orthorhombic lanthanum manganite [Pnma, #62], biaxially strained by -1.6% in the (001) plane by DFT-PBEsol => magnetic moment per atom 0.74 Bohr magnetons per atom
rhombohedral sodium bismuth sulfide [R-3m, #166], uniaxially strained by +3% along [11-20] by PET-MAD-S 1.6 (machine-learned potential) => average volume per atom 24.3 A^3/atom
trigonal MgZnO2 [P3m1, #156] by r²SCAN+D4 => hole effective mass (harmonic mean over directions) 1.280 m_0
SrPbZr2O6 [I-42m] by MACE-MPA-0 (machine-learned potential) (remark: without LO-TO splitting) => ω_max(Γ) 758 cm-1
GeAs2S2Te2, sheet by DFT (LDA) => ⟨dNN⟩ 2.631 Å, out-of-plane distance between the outermost atoms 9.610 Å, length of lattice vector a 3.818 Å, average of the 3 shortest interatomic distances from the As site 2.538 Å
monoclinic Ga5ScN6 [Cm, #8] by GFN1-xTB (tight binding) => average volume per atom 12.3 A^3/atom
rhombohedral SnCdTe2 [R-3m, #166], P = 3 GPa by DFT-PBE => density of states N(E) averaged over approximately EF ± 0.2 eV 0.283 states/eV per atom, average vF 7.021 10⁵ m/s
cubic aluminum chloride [Pm-3m, #221] by vdW-DF-cx => average volume per atom 25.4 A^3/atom; vs observed: AlCl3 (C2/m): volume 22.09 Å³/atom (diffraction)
orthorhombic HfTiB2 [Pmc2_1, #26] by LAK => density of states N(E) averaged over approximately EF ± 0.2 eV 0.416 states/eV per atom
hexagonal lanthanum oxide [P6/mmm, #191], P321 before optimization by WC => calculated minimum direct energy gap 1.971 eV; vs observed: La2O3 (C-form, Ia-3): optical gap 5.6 eV (film, onset of strong absorption, UV absorption edge)
trigonal Y2InN3 [P-3m1, #164], P = 5 GPa by DFT-PBEsol => minimum optical phonon frequency ω_min at the Γ point (imaginary modes negative) 103.8 cm-1, average ε∞ 9.091
trigonal InGaAlN3 [P3m1, #156], uniaxially strained by +1.2% along [0001] by HSE06@PBE => calculated band gap Eg 1.84 eV
alpha-cristobalite SiO2 [P41212] by BKS (force field) => average volume per atom 13.2 A^3/atom; vs observed: volume 14.27 Å³/atom (296 K, diffraction)
triclinic Al2Ge4O11 [P-1, #2] by PBE0@PBE => calculated band gap Eg 4.99 eV
tetragonal barium titanate, +1% [100] uniaxial strain, lateral dimensions fixed by DFT-PBE => conduction-band effective mass 0.67 m_0; vs observed: BaTiO3 (P4mm): electron mass 6.5 m_e (n-type)
orthorhombic MgCdZn2S4 [Amm2, #38], biaxially strained by +1.2% in the (010) plane by DFT-PBEsol => average volume per atom 21.6 A^3/atom
hexagonal WMoTe4 [P-6m2, #187], biaxially strained by +1.5% in the (0001) plane by DFT (LDA) => calculated minimum direct energy gap 0.756 eV
vanadium disulfide, 2D form by DFT-PBE => ionisation energy 5.95 eV
rhombohedral PbCdSSe [R3m, #160], (11-20) in-plane biaxial strain of +3%, no out-of-plane cell relaxation by HSE06@PBE => calculated minimum direct energy gap 1.420 eV
trigonal BaCd2P2 [P-3m1, #164], biaxially strained by -2.4% in the (0001) plane by GW (G0W0 from PBE) => calculated band gap Eg 1.17 eV; vs observed: unstrained BaCd2P2 (P-3m1): band gap 1.51 eV (extrapolated with Varshni's formula, for 0 K, by photoluminescence)
NiAs-type aluminum arsenide [P6_3/mmc, #194] by GFN1-xTB (tight binding) (remark: doubtful: it relaxed to a cell whose proportions differ from the given one's by over 8%) => ΘD (elastic) 297.7 K; vs observed: AlAs (cubic, F-43m): Debye temperature 417 K (300 K)
monoclinic CdZn3O4 [Pm, #6] by DFT-PBE => length of lattice vector a 5.452 Å, cell length b 3.356 Å, c-axis lattice parameter 5.889 Å, crystal density 5.742 g/cm³, ⟨dNN⟩ 2.021 Å, β (conventional cell) 90.37 °
cubic NaMg4Sc [F-43m, #216], uniaxially strained by +1.2% along [111] by DFT-PBEsol => calculated band gap Eg 0.00 eV
LuTaO4 [P2/c] by DFT-PBE (remark: doubtful) => conduction-band effective mass 1.58 m_0